DFT results

AgTaO3 (R3c) was studied in BEEF-vdW, where its volume equals 12.7 Å³/atom. When AgTaO3 (R3c) is measured, the volume is 12.10 Å³/atom (diffraction).